Crystal; Symmetry; System; Functional; Remark; Result; measured
Pb₆HgSe₇; #139; -; r2SCAN meta-GGA; -; formation enthalpy -0.59 eV atom⁻¹; -
Po3TeSe8; P2/m; -; r2SCAN+D3(BJ); -; "average distance between Te and its 6 nearest neighbours 2.829 Å; average distance between Po and its 6 nearest neighbours 2.879 Å"; -
InGaAlP₃; #156; (0001)-plane biaxial strain: +1%; PET-OMAD-S (machine-learned potential); -; average volume per atom 22.3 Å^3/atom; -
CsKPdO₂; #12; -; DFT (PBEsol); -; formation enthalpy -1.01 eV atom⁻¹; -
ZnCdAt₄; #17; +5.4% [010]/[001] shear strain; PET-MAD-S 1.6 (machine-learned potential); doubtful: it relaxed to a cell whose proportions differ from the given one's by over 8%; "strain energy per atom 2.615 meV/atom; tangential stress 0.390 GPa"; -
Zr3C2; R-3m; -; MACE-MPA-0 (machine-learned potential); -; average volume per atom 15.7 Å^3/atom; -
cadmium metagermanate (CdGeO₃); #167; -; BEEF-vdW; -; formation enthalpy -1.35 eV atom⁻¹; -
Mg₂PbGeN₄; #31; -; PET-OMat-S (machine-learned potential); -; lowest q = 0 optical phonon frequency ν_opt (minus sign if imaginary) 75.67 cm^-1; -
CsRbThBaS₄; #10; -; HSE06 hybrid DFT; -; average volume per atom 33.1 Å^3/atom; -
TaNb2Os3Rh6; C2/m; -; HSE06 hybrid DFT; -; formation enthalpy -0.52 eV atom⁻¹; -
Ag₄SiGeS₆; #8; -; DFT (PBEsol); -; average volume per atom 21.0 Å^3/atom; -
InGaN₂; #160; (0001)-plane biaxial strain: +2%; mBJ; -; computed E_g^dir 1.203 eV; In0.5Ga0.5N (alloy, wurtzite, P63mc): band gap = 1.75 eV (film, 295 K, optical absorption)
LaLuAg₂O₂; #74; -; rev-vdW-DF2; -; computed band gap 0.00 eV; -
HfZrN; #65; -; optB86b-vdW; -; computed band gap 0.00 eV; -
YScLu₄Ta₂O₁₄; #12; -; DD-r2SCANH; -; computed band gap 5.65 eV; -
zirconium(III) nitride (ZrN); #189; (0001)-plane biaxial strain: +2.4%; r2SCAN-L; -; average volume per atom 13.7 Å^3/atom; unstrained ZrN (Fm-3m): volume = 11.99 Å³/atom (diffraction)
Be₂CuGaSe₄; #121; -; r2SCAN meta-GGA; -; computed band gap 2.00 eV; -
GeSi₂; #119; (001)-plane biaxial strain: -1%; PET-MAD-S 1.6 (machine-learned potential); -; "strain energy per atom 1.846 meV/atom; ⟨σ_∥⟩ (tension positive) -1.434 GPa"; -
Mg₃CdO₂S₂; #5; -; SevenNet-l3i5+D3(BJ) (machine-learned potential); -; "G_VRH 23.11 GPa; isotropic Young's modulus in the Voigt–Reuss–Hill (VRH) scheme 62.72 GPa; Poisson's ratio from the Hill-averaged bulk and shear moduli 0.357; polycrystalline longitudinal sound velocity 5.520 km s⁻¹; polycrystalline shear wave velocity 2.604 km s⁻¹; Debye temperature from elastic constants 338.4 K"; -
Ag₂HgGeS₄; #121; -; DFT-LDA; -; formation enthalpy -0.32 eV atom⁻¹; -
Ca₂TeO; #123; -; DFT (PBEsol); -; Debye temperature from elastic constants 341.6 K; -
Al2PAs; I-42d; -; TASK; -; reciprocal of the direction-averaged inverse hole effective mass 0.344 m0; -
KGaSnSeS3; P1; -; DFT-LDA; -; computed band gap 1.85 eV; -
rock-salt CaTe; Fm-3m; +4.5% biaxial strain in the (110) plane, other dimensions held; OFR2; -; "strain energy per atom 34.22 meV/atom; ⟨σ_∥⟩ (tension positive) 3.728 GPa"; -